Computed values

Formula & Space group & System & Theory & Remark & Result & experimental value \\
\hline
hexagonal lanthanum nickel carbide (LaNi4C) & P6/mmm & - & DFT-PBE & - & highest spin magnetic moment among all atomic sites 0.000 μB & - \\
rhombohedral indium cadmium manganese chloride (In2CdMnCl6) & R3 & in the unit cell of Ag2CdMnCl6 & DFT-PBEsol & - & highest spin magnetic moment among all atomic sites 4.333 μB & - \\
monoclinic rubidium potassium manganese oxide (Rb2K2Mn3O6) & C2/m & - & PBE+U & - & highest spin magnetic moment among all atomic sites 3.710 μB & - \\
MgMn3Se4 & P-4m2 & - & DFT (LDA) & - & highest spin magnetic moment among all atomic sites 4.397 μB & - \\
tetragonal lithium lanthanum manganese oxide (LiLaMnO4) & P4/nmm & - & DFT-r2SCAN & - & highest spin magnetic moment among all atomic sites 2.820 μB & - \\
tetragonal holmium silver selenide (HoAgSe2) & I41/amd & - & DFT-PBEsol & - & highest spin magnetic moment among all atomic sites 3.658 μB & - \\
GdMoRe3Si2 & Pnnm & - & PBE+U & - & highest spin magnetic moment among all atomic sites 6.890 μB & - \\
monoclinic cesium titanium chromium oxide (Cs2Ti4Cr2O13) & C2/m & - & PBE+U & - & highest spin magnetic moment among all atomic sites 2.200 μB & - \\
monoclinic CoRu2P2O10 & P21/c & - & PBE+U & - & highest spin magnetic moment among all atomic sites 2.720 μB & - \\
Li2NiO2F & C2/m & - & PBE+U & - & highest spin magnetic moment among all atomic sites 1.130 μB & - \\
orthorhombic vanadium tantalum niobium oxide (V2TaNbO8) & C222 & (001) plane strained biaxially by -1.5% & DFT-PBE & - & highest spin magnetic moment among all atomic sites 1.751 μB; strain energy E_s 3.602 meV atom⁻¹; mean in-plane stress σ_∥ (positive = tensile) -2.682 GPa & - \\
Na2VF6 & P42/mnm & - & DFT-r2SCAN & - & highest spin magnetic moment among all atomic sites 0.970 μB & - \\
Mn2VPb2O8 & P21/m & - & DFT-r2SCAN & - & highest spin magnetic moment among all atomic sites 4.400 μB & - \\
trigonal hafnium vanadium sulfide (HfVS4) & P-3m1 & - & DFT (LDA) & - & highest spin magnetic moment among all atomic sites 0.969 μB & - \\
monoclinic manganous chloride & C2/m & - & DFT (LDA) & - & highest spin magnetic moment among all atomic sites 4.258 μB & - \\
orthorhombic manganese monotelluride & Cmc21 & under uniaxial strain of +1.5% in the [010] direction & HSEsol & - & highest spin magnetic moment among all atomic sites 4.394 μB & unstrained MnTe (P63/mmc): ordered moment = 4.35 μB (single crystal, for Mn, single-crystal neutron diffraction at 90 K) \\
monoclinic Fe2As3O10 & P21/m & - & PBE+U & - & highest spin magnetic moment among all atomic sites 4.090 μB & - \\
monoclinic titanium chromium silicide (Ti3Cr9Si4) & Pm & - & DFT-PBE & - & highest spin magnetic moment among all atomic sites 0.000 μB & - \\
rhombohedral Fe3AsO7 & R3m & ferromagnetically ordered & HSEsol & - & highest spin magnetic moment among all atomic sites 4.235 μB & - \\
NiPO3 & - & sheet & WC & not the ground state & highest spin magnetic moment among all atomic sites 1.540 μB & - \\
rhombohedral silver manganese bismuth oxide (Ag2Mn3BiO8) & R-3m & - & PBE+U & - & highest spin magnetic moment among all atomic sites 3.620 μB & - \\
rhombohedral lead chromium bismuth oxide (Pb4CrBi3O13) & R3m & - & PBE+U & - & highest spin magnetic moment among all atomic sites 2.900 μB & - \\
trigonal titanium molybdenum rhenium sulfide (TiMo2ReS8) & P3m1 & - & RPBE & - & highest spin magnetic moment among all atomic sites 0.419 μB & - \\
cubic rhenium nickel silicide (ReNi2Si) & Fm-3m & - & rSCAN & doubtful & highest spin magnetic moment among all atomic sites 0.903 μB & - \\
trigonal nickel aluminum germanide (Ni9Al2Ge) & P-3m1 & - & WC & - & highest spin magnetic moment among all atomic sites 0.000 μB & - \\
triclinic SrV2P4O14 & P-1 & - & DFT-PBEsol & - & highest spin magnetic moment among all atomic sites 1.872 μB & - \\
hexagonal niobium vanadium selenide (Nb4VSe8) & P63/mmc & at 2 gigapascals & DFT-HSE06 & - & highest spin magnetic moment among all atomic sites 1.894 μB & - \\
K2Mn3GaO8 & C2/m & - & DFT-r2SCAN & - & highest spin magnetic moment among all atomic sites 3.790 μB & - \\
tetragonal sodium manganese fluoride (NaMn4F13) & I-4 & - & DFT-r2SCAN & - & highest spin magnetic moment among all atomic sites 3.790 μB & - \\
hexagonal cesium magnesium cobalt fluoride (Cs3MgCo2F9) & P63/mmc & - & PBE+U & - & highest spin magnetic moment among all atomic sites 2.790 μB & - \\
K4Cu3NiF12 & Im-3m & - & DFT-r2SCAN & - & highest spin magnetic moment among all atomic sites 1.660 μB & - \\
rhombohedral calcium vanadium oxide (CaV4O8) & R-3m & - & vdW-DF & - & highest spin magnetic moment among all atomic sites 1.442 μB & - \\